{"compound": "CaB2O4-I", "method": "hybrid DFT (HSE06)", "calculated smallest valence-to-conduction band separation at the same k-point [eV]": 7.30}
{"compound": "monoclinic Sr2Zr3O8", "space_group": "C2/m, no. 12", "method": "hybrid DFT (HSE06)", "calculated smallest valence-to-conduction band separation at the same k-point [eV]": 5.70}
{"compound": "GaAl3N4", "space_group": "Cm", "method": "hybrid DFT (HSE06)", "calculated smallest valence-to-conduction band separation at the same k-point [eV]": 4.90, "ρ [g/cm³]": 4.04, "E_hull (compound itself excluded from the hull) [meV/atom]": 5, "measured": "Al0.75Ga0.25N (alloy, wurtzite, P63mc): band gap = 5.25 eV (film, 300 K, deep-UV photoluminescence)"}
{"compound": "orthorhombic Na3Ca2BiO6", "space_group": "Fddd, no. 70", "method": "hybrid DFT (HSE06)", "calculated smallest valence-to-conduction band separation at the same k-point [eV]": 3.34}